{"formula": "α-quartz germanium(IV) oxide", "sg": "P3121, trigonal", "xc": "PBEsol", "E_f [eV per atom]": -1.7, "measured": "formation enthalpy = -550 kJ/mol (298 K, thermochemical tables)"}
{"formula": "GaAl3As4", "sg": "Cm", "case": "(010) surface, 8.0 Å film", "xc": "HSE06@PBE", "computed direct gap E_g,dir [eV]": 2.359, "measured": "bulk Ga0.25Al0.75As (alloy, F-43m): smallest direct gap = 2.42 eV (300 K, Schottky barrier photoresponse)"}
{"formula": "sodium hydride (NaH)", "sg": "Fm-3m, cubic", "case": "(0 0 1) slab, t_film = 21.5 Å", "xc": "rSCAN", "E_vac − E_VBM [eV]": 4.5}
{"formula": "Al8As7Sb", "sg": "C2", "case": "Ga substituting for Al (site 2 of 4), 1 in 16", "xc": "r2SCAN", "computed largest E_g near the Fermi energy [eV]": 1.639, "computed energy gap between occupied and unoccupied states [eV]": 1.639}
{"formula": "TeSe2", "sg": "P1, triclinic", "xc": "r2SCAN", "remark": "doubtful: it includes the strain energy of another functional's geometry", "mixing energy relative to Te and Se in the P3121 structure [meV/atom]": -8.972}
{"formula": "AlB2-type yttrium diboride", "sg": "P6/mmm, hexagonal", "xc": "r2SCAN", "average DOS within approximately ±0.4 eV of the Fermi level [states/eV per atom]": 0.293}
{"formula": "Ga4AlAs5", "sg": "R3m, rhombohedral", "case": "neutral As vacancy (VAs) (site 4 of 5), 40-atom host supercell, chemical potentials taken from the elemental phases", "xc": "PBEsol", "E_f [eV]": 3.5}
{"formula": "Ge3SiC", "sg": "Cm, monoclinic", "xc": "PBE+D3(BJ)", "remark": "doubtful: it includes the strain energy of another functional's geometry", "E_f [eV per atom]": 0.3}
{"formula": "SnGeSe4", "sg": "P2/m", "case": "sheet, 1 layer", "xc": "vdW-DF-cx", "E_vac − E_VBM [eV]": 5.9}
{"formula": "CoCuAl2", "sg": "Pmn21, orthorhombic", "xc": "PBEsol", "lattice parameter along the a axis [Å]": 4.123, "lattice constant b [Å]": 4.709, "c [Å]": 5.014, "D_calc [g/cc]": 6.019, "mean nearest-neighbour (NN) spacing [Å]": 2.458, "min. internuclear distance [Å]": 2.447}
{"formula": "MgCd5S3Se3", "sg": "P3m1, trigonal", "case": "neutral O interstitial (O_i), supercell of 36 atoms", "xc": "PBE", "largest host-atom relaxation distance [Å]": 0.584}
{"formula": "AlNbN2", "sg": "R-3m, rhombohedral", "case": "(11-20) slab, t_film = 8.6 Å", "xc": "PBE", "remark": "doubtful: it includes the strain energy of another functional's geometry", "surface energy σ [J/m^2]": 2.5}
{"formula": "Sn2Ge3S7Se3", "case": "two-dimensional structure", "xc": "PBE", "remark": "doubtful: it includes the strain energy of another functional's geometry", "mixing energy relative to isostructural Sn5S7Se3 and Ge5S7Se3 sheets [meV/atom]": 18.55}
{"formula": "InGaN2", "case": "(11-20) film, about 8 Å thick (on the ordered crystal's own axes), with Al for the outermost In", "xc": "rSCAN", "E_vac − E_VBM [eV]": 5.8}
{"formula": "KRbAl2Ge2O8", "sg": "P3, trigonal", "xc": "PBE", "electron effective mass m* [m0]": 0.45}
{"formula": "CoNiSi2", "sg": "Pmc21, orthorhombic", "case": "(0 1 0) slab, t_film = 5.8 Å", "xc": "PBE", "average DOS within approximately ±0.2 eV of the Fermi level [states/eV per atom]": 0.768}
{"formula": "monoclinic InGaO3", "case": "(1 0 0) slab, t_film = 12.7 Å", "xc": "PBE", "remark": "doubtful: it includes the strain energy of another functional's geometry", "surface energy σ [J/m^2]": 0.4}
{"formula": "GeBiSbSe4", "sg": "R3m, rhombohedral", "case": "two-dimensional structure, 2-layer", "xc": "LDA", "remark": "doubtful", "workfunction [eV]": 5.7}
{"formula": "TiTaSi4", "sg": "P2/c, monoclinic", "case": "(0 0 1) slab, t_film = 8.3 Å", "xc": "PBE", "average DOS within approximately ±0.2 eV of the Fermi level [states/eV per atom]": 0.546}
{"formula": "InGaSSe", "sg": "R3m, rhombohedral", "case": "two-dimensional structure, layer number N = 1", "xc": "SevenNet-0+D3(BJ) (machine-learned potential)", "energy of cleavage [J/m^2]": 0.3}
{"formula": "Cd2Zn3S3Te2", "sg": "R3m", "xc": "Stillinger-Weber (force field)", "minimum optical phonon frequency ω_min at the Γ point (imaginary modes negative) [cm⁻¹]": 41.19}
{"formula": "HfTiSe4", "sg": "P21/m, monoclinic", "case": "(0 1 0) slab, t_film = 7.7 Å", "xc": "MACE-MPA-0 (machine-learned potential)", "surface energy σ [J/m^2]": 0.3}
{"formula": "α-trigermanium tetranitride", "case": "substitutional C impurity at the N site (CN) (site 4 of 4), on 1 of 16 sublattice sites", "xc": "PBEsol", "net spin magnetic moment per cell [Bohr magnetons]": 1, "highest spin moment of any atom [Bohr magnetons]": 0.251}
{"formula": "YSc2InN4", "sg": "I4/mmm, tetragonal", "case": "(1 0 0) slab, t_film = 9.3 Å", "xc": "PBEsol", "electron affinity χ [eV]": 2.8}